Calculated properties

We ran WC on a Pb substitutional on Ti in Ti2AlN (P63/mmc) (25% Pb) (remark: doubtful: the average over energy may be far from the value at the Fermi level itself, and can even change the other way) and found that its density of states within about 0.4 eV of the Fermi energy is 0.464 states/eV per atom. We ran TASK on the (001) surface of TmAu2 (I4/mmm) (4.5 Å film) and found that its net spin moment is 0.44 μ_B/atom. When a neutral H interstitial in Pb4Cd3S7 (Cm) (42-atom cell, from the pure elements) is calculated with DFT (PBEsol), the formation energy is 1.35 eV. When a Cd substitutional on Ag (site 3 of 3) in AuAg5In2 (Pbam) (1 in 20) is calculated with MS-B86bl (remark: doubtful: it includes the strain energy of another functional's geometry), the substitution energy E_sub is 0.10 eV. We ran MGGAC on the (110) surface of Ca3Ag2Zn (P4/mmm) (10.2 Å film) and found that its density of states within about 0.2 eV of the Fermi energy is 0.776 states/eV per atom. When a neutral vacancy on the Y sublattice (site 2 of 4) in Y4ScSe7 (Cm) (36-atom cell) is calculated with DFT (LDA), the density of states within about 0.4 eV of the Fermi energy is 0.025 states/eV per atom. We ran AM05 on Ba substituting for Rb in RbTlBr3 (R-3) (1 in 6) (remark: doubtful: the moment doesn't fit the electron count, so bands are partly filled on this k-mesh) and found that its net magnetic moment of the simulation cell (spin only) is 0.523 μ_B and its largest atomic spin magnetic moment is 0.121 μ_B. We ran HSE06+D3(BJ) on NpSeO5 (P21/m) and found that its theoretical bandgap energy is 3.22 eV. We ran DFT (PBEsol) on an As substitutional on Se in Hg2Zn2SeTe3 (R3m) (1 in 4) and found that its substitution energy E_sub is 1.22 eV. We ran DFT (r2SCAN) on a Cl substitutional on O (site 4 of 8) in Mg3Cd2Zn3O8 (Cm) (1 in 16) and found that its substitution energy E_sub is 2.91 eV. We ran DFT (PBEsol) on Nb5WC3 (P3m1) and found that its density of states within about 0.4 eV of the Fermi energy is 0.449 states/eV per atom. We ran LAK on FrCrSe2 (R-3m) and found that its directional harmonic mean hole mass ⟨1/m_h*⟩⁻¹ is 0.561 m0 and its largest atomic spin magnetic moment is 3.228 μ_B. As measured, Na3Ca2TaO6 (Fddd) has a volume of 12.81 Å³/atom (298 K, diffraction). We ran DFT (r2SCAN) on Na3Ca2TaO6 (Fddd) and found that its cell volume per atom is 12.7 Å^3/atom. When PtNi3Al4 (I4/mmm) is calculated with DFT (PBEsol), the density of states within about 0.4 eV of the Fermi energy is 0.439 states/eV per atom. We ran DFT (r2SCAN) on a Pd substitutional on Li in RbLiMoO4 (Cc) (1 in 4) and found that its net magnetic moment of the simulation cell (spin only) is 1 μ_B and its largest atomic spin magnetic moment is 0.641 μ_B. When an As substitutional on Si (next to 1 Mo, 5 Si and 4 W) in HfW2MoSi8 (Fmmm) (1 in 16) is calculated with PET-OMAD-S (machine-learned potential), the substitution energy E_sub is 0.78 eV. We ran DFT (PBEsol) on Ni2ZrGe2 (P4/nmm) and found that its density of states within about 0.2 eV of the Fermi energy is 0.511 states/eV per atom, its G_Hill is 51.91 GPa, its aggregate Young's modulus Y (VRH) is 140.9 GPa, its elastic modulus C11 is 222.1 GPa, its elastic modulus C12 is 115.0 GPa and its elastic modulus C13 is 151.2 GPa. We ran hybrid DFT (HSE06) on the (110) surface of Fe5Pt4Ni (Pmmm) (8.6 Å film) and found that its density of states within about 0.2 eV of the Fermi energy is 0.247 states/eV per atom, its spin polarisation of the electronic states near the Fermi level is -19.39 % and its largest atomic spin magnetic moment is 3.619 μ_B. When Cd substituting for Au in Au2Cu (I4/mmm) (1 in 18) is calculated with DFT (r2SCAN) (remark: doubtful: the cells may differ in a second way, such as a distortion that only some of them made, so their differences needn't come from the stated change), the density of states within about 0.4 eV of the Fermi energy is 0.268 states/eV per atom. We ran PET-OMAD-S (machine-learned potential) on Cd5S2Se2Te (Cm) and found that its bulk modulus is 51 GPa. We ran TM on the Ti2NbZn(100) surface (I4/mmm) (7.9 Å film) and found that its vacuum work function is 4.18 eV. When a Sc substitutional on Ti (next to 3 S and 3 Se) in Ti2Pt3S5Se5 (P1) (1 in 4) is calculated with r²SCAN+D3(BJ), the unit cell dimension a is 3.604 Å, the lattice parameter b is 8.277 Å, the lattice parameter c is 10.96 Å, the ⟨d⟩ from the doped site to its 6 NNs is 2.599 Å and the ΔV_atom/V_atom is -1.075 %. We ran hybrid DFT (HSE06) on Ni substituting for Co (next to 2 Cu and 6 Sn) in Co2AuCu3Sn6 (P312) (1 in 6) and found that its density of states within about 0.4 eV of the Fermi energy is 0.321 states/eV per atom. When the ScCuSSe(100) surface (C2/m) (6.2 Å film) is calculated with hybrid DFT (HSE06), the theoretical bandgap energy is 1.71 eV.